formula & symmetry & system & method & result & observed \\
\hline
Zr2HfN3 & No. 187 & - & GGA-PBEsol & cell length a 3.149 Å; c-axis lattice parameter 16.28 Å; ρ_calc 9.576 g/cc; mean nearest-neighbor separation 2.262 Å & - \\
SnZrBa2O6 & No. 123 & biaxially strained by +1.2% in the (001) plane & GGA-PBEsol & cell length a 4.216 Å; c-axis lattice parameter 8.208 Å; ρ_calc 6.610 g/cc; mean nearest-neighbor separation 2.245 Å; shortest Sn nearest-neighbour distance 2.033 Å; longest center-to-vertex distance in the Sn coordination polyhedron 2.108 Å & - \\
beta-cupric selenide & - & biaxially strained by +1.6% in the (001) plane & GGA-PBEsol & cell length a 3.925 Å; unit-cell edge length b 7.120 Å; ρ_calc 6.103 g/cc; mean nearest-neighbor separation 2.365 Å; shortest Se nearest-neighbour distance 2.309 Å; longest center-to-vertex distance in the Se coordination polyhedron 2.458 Å & unstrained CuSe (klockmannite, P63/mmc): density 6.122 g/cm³ (298 K, X-ray density) \\
NbTaO5 & No. 107 & - & r2SCAN meta-GGA & cell length a 5.249 Å; c-axis lattice parameter 9.583 Å; ρ_calc 4.450 g/cc; mean nearest-neighbor separation 1.905 Å & - \\
CuMnO2 & C2/m & -0.75% uniaxial strain along [010] & GGA-PBEsol & cell length a 5.533 Å; unit-cell edge length b 2.854 Å; c-axis lattice parameter 5.849 Å; ρ_calc 5.564 g/cc; mean nearest-neighbor separation 1.846 Å; shortest O nearest-neighbour distance 1.820 Å & CuMnO2 (C2/m): a = 5.592, b = 2.883, c = 5.892 Å (on the paper's own axes); unstrained CuMnO2 (crednerite, C2/m): density 5.3 g/cm³ \\
Ga5In3Te3Se5 & No. 156 & biaxially strained by +0.8% in the (11-20) plane & PBE+D3(BJ) & cell length a 3.999 Å; c-axis lattice parameter 33.18 Å; ρ_calc 5.346 g/cc; mean nearest-neighbor separation 2.592 Å; shortest Se nearest-neighbour distance 2.539 Å; longest center-to-vertex distance in the Se coordination polyhedron 2.658 Å & - \\
PdNiSi2 & Pmn21 & -1.2% uniaxial strain along [010] & GGA-PBEsol & cell length a 3.415 Å; unit-cell edge length b 5.305 Å; c-axis lattice parameter 5.828 Å; ρ_calc 6.961 g/cc; mean nearest-neighbor separation 2.332 Å; shortest Si nearest-neighbour distance 2.327 Å & - \\
AlTi6SiC4 & No. 187 & - & GGA-PBE & cell length a 3.076 Å; c-axis lattice parameter 18.18 Å; ρ_calc 4.350 g/cc; mean nearest-neighbor separation 2.221 Å; shortest Si nearest-neighbour distance 2.710 Å; longest center-to-vertex distance in the Si coordination polyhedron 2.710 Å & Ti3Si0.5Al0.5C2 (alloy, P63/mmc): density 4.35 g/cm³ (polycrystal, 298 K) \\
Pb4MgSSe4 & No. 107 & biaxially strained by +0.8% in the (110) plane & GGA-PBE & cell length a 4.326 Å; c-axis lattice parameter 30.43 Å; ρ_calc 7.006 g/cc; mean nearest-neighbor separation 2.858 Å; shortest Pb nearest-neighbour distance 2.872 Å; longest center-to-vertex distance in the Pb coordination polyhedron 3.503 Å & - \\
PbCdNiFe & No. 99 & - & GGA-PBEsol & cell length a 3.174 Å; c-axis lattice parameter 6.490 Å; ρ_calc 11.02 g/cc; mean nearest-neighbor separation 2.730 Å & - \\
gallium orthovanadate & No. 65 & - & GGA-PBEsol & cell length a 6.288 Å; unit-cell edge length b 6.586 Å; c-axis lattice parameter 2.854 Å; ρ_calc 5.188 g/cc; mean nearest-neighbor separation 1.875 Å & - \\
VSr2ScO6 & No. 123 & - & GGA-PBE & cell length a 4.014 Å; c-axis lattice parameter 7.915 Å; ρ_calc 4.780 g/cc; mean nearest-neighbor separation 2.098 Å; shortest Sr nearest-neighbour distance 2.777 Å; longest center-to-vertex distance in the Sr coordination polyhedron 2.860 Å & - \\
PtNiSi2 & Pmn21 & +2% uniaxial strain along [100] & GGA-PBEsol & cell length a 3.567 Å; unit-cell edge length b 5.295 Å; c-axis lattice parameter 5.718 Å; ρ_calc 9.531 g/cc; mean nearest-neighbor separation 2.349 Å; shortest Ni nearest-neighbour distance 2.356 Å & - \\
MoV2TaO6 & No. 146 & - & GGA-PBE & cell length a 4.896 Å; c-axis lattice parameter 15.34 Å; ρ_calc 7.426 g/cc; mean nearest-neighbor separation 2.004 Å; shortest Ta nearest-neighbour distance 2.068 Å; longest center-to-vertex distance in the Ta coordination polyhedron 2.147 Å & - \\
Nb3AsP2 & No. 5 & biaxially strained by +1.6% in the (100) plane & r2SCAN meta-GGA & cell length a 4.759 Å; unit-cell edge length b 11.74 Å; c-axis lattice parameter 7.660 Å; ρ_calc 6.822 g/cc; mean nearest-neighbor separation 2.560 Å; longest center-to-vertex distance in the As coordination polyhedron 2.649 Å & - \\
tetragonal PbTiO3 & P4mm & - & GGA-PBE & cell length a 3.842 Å; c-axis lattice parameter 4.761 Å; ρ_calc 7.162 g/cc; mean nearest-neighbor separation 1.993 Å & a = 3.901, c = 4.15 Å (300 K, synchrotron powder XRD), density 7.78 g/cm³ (ceramic) \\